Simulation summary

Formula; Symmetry; System; Method; Remark; Result; measured
C6H14O5; C2; at 3 GPa; r²SCAN+rVV10; -; directionally averaged hole effective mass (harmonic mean) 1.954 m_0; -
orthorhombic ZrS3; Cmcm, no. 63; under 3 GPa pressure; r²SCAN+D3(BJ); doubtful; directionally averaged hole effective mass (harmonic mean) 1.568 m_0; ZrS3 (P21/m) at ambient pressure: hole mass = 0.87 m_e (along b, nano-ARPES)
Pb5HgS6; C2/m; +1.6% biaxial strain in the (001) plane, other dimensions held; DFT-PBEsol; -; "directionally averaged hole effective mass (harmonic mean) 0.332 m_0; total energy per atom referenced to zero strain 4.602 meV per atom; mean in-plane stress (negative in compression) 1.939 GPa"; -
α-KrF2; -; under 1.5 GPa pressure; r²SCAN+D3(BJ); doubtful; directionally averaged hole effective mass (harmonic mean) 2.710 m_0; -
triclinic Zn3CdGa2N2O4; P1, no. 1; under uniaxial strain of +1.5% in the [100] direction; DFT (r2SCAN); -; "directionally averaged hole effective mass (harmonic mean) 0.483 m_0; total energy per atom referenced to zero strain 1.819 meV per atom; applied uniaxial stress (σ > 0 for tension) 3.241 GPa"; -
tetragonal LiBGeS4; I-4, no. 82; -; vdW-DF-cx; doubtful; directionally averaged hole effective mass (harmonic mean) 0.703 m_0; -
monoclinic C4H4S2; P21, no. 4; -; mTASK; doubtful; directionally averaged hole effective mass (harmonic mean) 4.565 m_0; -
NaBrF6; R-3m; -; rSCAN; doubtful; directionally averaged hole effective mass (harmonic mean) 4.329 m_0; -
CsLiZrF6; P312; -3% biaxial strain in the (0001) plane; DFT (r2SCAN); -; "directionally averaged hole effective mass (harmonic mean) 2.132 m_0; total energy per atom referenced to zero strain 6.657 meV per atom; mean in-plane stress (negative in compression) -1.694 GPa"; -
triclinic C4H10Br2CuN10; P-1, no. 2; under 8 GPa pressure; r²SCAN+rVV10; -; "directionally averaged hole effective mass (harmonic mean) 2.685 m_0; maximum site-projected spin moment 0.593 μ_B"; -
C3NH5Br; -; sheet; DFT-PBEsol; doubtful; directionally averaged hole effective mass (harmonic mean) 2.865 m_0; -
monoclinic C7Br5N; Pc, no. 7; -; rVV10; doubtful; directionally averaged hole effective mass (harmonic mean) 1.838 m_0; -
Ac2La4O8IBr; I4/mmm; -; DFT-PBEsol; -; directionally averaged hole effective mass (harmonic mean) 1.651 m_0; -
RbLiH2Br2Cl2; C2; +2.4% uniaxial strain along [010]; DFT-PBEsol; -; directionally averaged hole effective mass (harmonic mean) 1.364 m_0; -
trigonal BaBiAsO6; P312, no. 149; -; mBJ; doubtful; directionally averaged hole effective mass (harmonic mean) 7.493 m_0; -
CsSnPBr6; P312; -; hybrid DFT (HSE06); doubtful; directionally averaged hole effective mass (harmonic mean) 5.399 m_0; -
monoclinic C2H4Bi4; Cc, no. 9; -; PBEsol+D3; doubtful; directionally averaged hole effective mass (harmonic mean) 0.350 m_0; -
CsRbAgP; P21/m; -; DFT (r2SCAN); -; directionally averaged hole effective mass (harmonic mean) 1.546 m_0; -
tetragonal AgBiOSe; P4/nmm, no. 129; -; DFT-PBEsol; -; directionally averaged hole effective mass (harmonic mean) 0.362 m_0; -
C12H12N2S2; P-1; at 3 GPa; r²SCAN+rVV10; -; directionally averaged hole effective mass (harmonic mean) 1.451 m_0; -
CO2; P42/mnm; at 2 GPa; r²SCAN+D3(BJ); doubtful; directionally averaged hole effective mass (harmonic mean) 2.315 m_0; -
Mg2CdS2Te; Cmc21; -; DFT (r2SCAN); doubtful; directionally averaged hole effective mass (harmonic mean) 2.041 m_0; -
rhombohedral InB6As7; R3, no. 146; -; GFN1-xTB (tight binding); -; "directionally averaged hole effective mass (harmonic mean) 0.215 m_0; Hill shear modulus 88.97 GPa; polycrystalline Young's modulus (Hill) 217.3 GPa; elastic stiffness coefficient c11 254.1 GPa; elastic stiffness coefficient c12 62.54 GPa"; -
monoclinic Si2H7NS; Cc, no. 9; -; rVV10; doubtful; directionally averaged hole effective mass (harmonic mean) 1.853 m_0; -
hexagonal RbY2TlSe4; P-6m2, no. 187; (11-20) plane strained biaxially by +2%, remaining dimensions unchanged; DFT (r2SCAN); -; "directionally averaged hole effective mass (harmonic mean) 0.719 m_0; total energy per atom referenced to zero strain 6.753 meV per atom; mean in-plane stress (negative in compression) 1.775 GPa"; -
monoclinic C7H6N2; P21, no. 4; under 0.5 GPa pressure; HSE06+D3; doubtful; directionally averaged hole effective mass (harmonic mean) 5.454 m_0; -
orthorhombic PF3; Ama2, no. 40; under 8 GPa pressure; DFT (LDA); doubtful; directionally averaged hole effective mass (harmonic mean) 4.914 m_0; -
tetragonal Pb2Li2STeF2; P4mm, no. 99; -; r²SCAN+rVV10; -; "directionally averaged hole effective mass (harmonic mean) 0.480 m_0; median optical excitation energy 5.001 eV"; -
triclinic C8H10N14O4; P-1, no. 2; -; r²SCAN+D4; -; directionally averaged hole effective mass (harmonic mean) 1.841 m_0; -
C4H6N4O3Se2; P-1; -2.4% biaxial strain in the (100) plane; rVV10; doubtful; directionally averaged hole effective mass (harmonic mean) 4.679 m_0; -
C12H30I4N2; C2/m; at 1.5 GPa; DFT (r2SCAN); doubtful; directionally averaged hole effective mass (harmonic mean) 4.269 m_0; -
rhombohedral CaBi2TiO6; R3, no. 146; -; LAK; -; directionally averaged hole effective mass (harmonic mean) 3.082 m_0; -